Calculated properties

r2SCAN+rVV10 run on Ba3BiN (Pm-3m) finished: magnetic moment = 0.00 μB/atom
optB86b-vdW run on TlGe3TeI5 (P3m1, #156) finished: average volume per atom = 34.8 Å³ per atom
HSE06 hybrid DFT run on Li2AuI3 (C222, #21) finished: computed minimum vertical gap between the valence and conduction bands = 3.81 eV, computed electronic band gap E_g with SOC included = 3.30 eV
a learned potential, which relaxed it where DFT didn't run on MoRuZn (P-3m1) finished: MLIP-relaxed volume = 14.51 Å³ per atom, ML-potential formation energy at its own relaxed geometry = 0.044 eV per atom, ML-predicted energy above hull at the ML-relaxed geometry = 132 meV per atom
r2SCAN+rVV10 with independent particles and HSE06's gap run on Cs2Ag3I7 (Pm) finished: high-frequency dielectric constant ε_∞ in the independent-particle approximation = 4.97, polarization anisotropy of the absorption onset = 1.05 eV, theoretical maximum solar cell efficiency for a film 500 nm thick = 17.0 %, abs. coeff. (589 nm) = 0.65 per μm
r2SCAN meta-GGA run on LiCuZn2 (Pmma, #51) finished: magnetic moment = 0.00 μB/atom
r2SCAN meta-GGA run on CaMo2Al4 (I4/mmm, #139) finished: magnetic moment = 0.00 μB/atom
r2SCAN+rVV10 run on BiSbTe (P3m1, #156) finished: energy width of the hyperbolic regime = 0.00 eV, C* = 4, perceptual lightness L* = 88, a* value = -1, yellowness (b*) = -4, flat-surface absorptance averaged over the solar spectrum = 35 %
r2SCAN+rVV10 run on BaIr (P6_3/mmc, #194), wavelength: 633, thickness: 10 finished: smallest principal plasma frequency ħω_p = 2.06 eV, spectral reflectance at 633 nm = 48 %, Q_LSP (−ε′/ε″) at 633 nm = 0.28, perceptual lightness L* = 73, a* value = 6, yellowness (b*) = -3
HSE06 hybrid DFT run on alpha-quartz-type AlPO4 finished: computed minimum vertical gap between the valence and conduction bands = 7.82 eV
r2SCAN+rVV10 run on CsTlF3 (Fm-3m, #225) finished: average volume per atom = 21.4 Å³ per atom
Boltzmann equation in r2SCAN+rVV10 run on GaAlSb2 (R3m, #160) finished: average κ_L at 300 K (BTE, r2SCAN) = 40.06 W/m-K, lattice part of the thermal conductivity at 50 nm grain size and 300 K calculated with dispersion-inclusive r²SCAN = 7.5 W/m-K
r2SCAN+rVV10 run on Li5Hg2Bi5 (P4mm, #99) finished: average volume per atom = 23.6 Å³ per atom
HSE06 hybrid DFT run on NaCaBiSe3 (C2/m, #12) finished: computed electronic band gap = 2.28 eV
HSE06, on the structure from r2SCANh, of the electrons alone, at long wavelengths run on K2Mg(TeO3)2 (R-3m, #166) finished: refractive index n (HSE06) = 1.734, HSE06 birefringence = 0.189
r2SCAN meta-GGA run on TiB (Pnma, #62) finished: average volume per atom = 10.6 Å³ per atom [experiment: volume 10.67 Å³/atom (diffraction)]
DFT (PBEsol) run on Li2CuVS4 (P-42m, #111), temperature: 300 finished: lattice thermal conductivity along the most conductive direction at 300 K from the Boltzmann transport equation with PBEsol = 10.12 W/m-K, PBEsol lattice thermal conductivity along the least conductive direction at 300 K = 2.66 W/m-K, anisotropy factor of κ_lat at T = 300 K (maximum/minimum, PBEsol functional) = 3.8, directionally averaged isotopically pure lattice thermal conductivity κ_lat at 300 K from the Boltzmann transport equation with the PBEsol functional = 5.18 W/m-K, mean relative phonon linewidth at 300 K (BTE, PBEsol) = 2.8 %, thermal-conductivity-weighted median phonon mean free path Λ_50 at 300 K (Boltzmann transport, PBEsol) = 34.9 nm
the Bethe-Salpeter equation (on r2SCAN's bands, from G0W0's gap) run on CsMgCl3 (P6_3/mmc, #194), gap: G0W0 finished: computed energy of the lowest optically active exciton (with E_g from G0W0) = 8.01 eV
HSE06 hybrid DFT run on KFeSeS (C2/m) finished: computed minimum vertical gap between the valence and conduction bands = 2.33 eV
HSE06 hybrid DFT run on SrTeO4 (P2/c, #13) finished: magnetic moment = 0.00 μB/atom
HSE06 hybrid DFT run on anti-Ruddlesden–Popper Ca4As2O (I4/mmm, #139) finished: average volume per atom = 22.7 Å³ per atom
r2SCAN meta-GGA run on YOs2B2 (Fddd) finished: ΔE_f = -0.54 eV per atom
r2SCAN+rVV10 run on Li2Ag5F (R-3m, #166) finished: mass density = 8.21 g/cm3, crystal binding energy relative to isolated atoms = 3.30 eV per atom, DOS at E_F = 0.198 per eV per atom
HSE06 hybrid DFT run on SrO (P63/mmc) finished: computed electronic band gap = 4.03 eV [experiment: SrO (Fm-3m): band gap 5.8 eV]
DFT (PBE) run on KAg2As4 (I4/mmm, #139) finished: magnetic moment = 0.00 μB/atom
r2SCAN+rVV10 run on K3O(NO2) (P-42_1m, #113) finished: computed minimum vertical gap between the valence and conduction bands = 0.36 eV
r2SCAN meta-GGA run on Nd4Ti4O9Se5 (Amm2, #38) (remark: 4f moments left out) finished: magnetic moment = 0.00 μB/atom
r2SCAN, from the optical spectrum run on AuBe (P2_13, #198) finished: plasma frequency of the conduction electrons = 5.30 eV
r2SCAN, of the electrons alone, at long wavelengths run on Na5Co2Al3O10 (C2/m, #12) finished: index of refraction (n) = 1.912, linear birefringence = 0.335
the Bethe-Salpeter equation (on r2SCAN's bands) run on RbNaBr2 (R-3m) finished: E_b^BSE (lowest singlet exciton) = 0.795 eV, energy offset ΔE of the lowest optically bright exciton from the lowest singlet state = 0.000 meV, total oscillator strength density of the lowest-lying bright exciton = 2.49 per nm³, oscillator strength f of the lowest-energy bright exciton, maximized over light polarization = 7.5 per nm³, singlet–triplet exchange splitting of the lowest exciton = 116.5 meV
r2SCAN meta-GGA run on ZrO2 (P21/m) finished: energy released on reaction with ice = 0.00 eV per molecule
r2SCAN meta-GGA run on anti-Ruddlesden-Popper Sr4Sb2O finished: electronic part of the relative permittivity (ε_el) = 7.18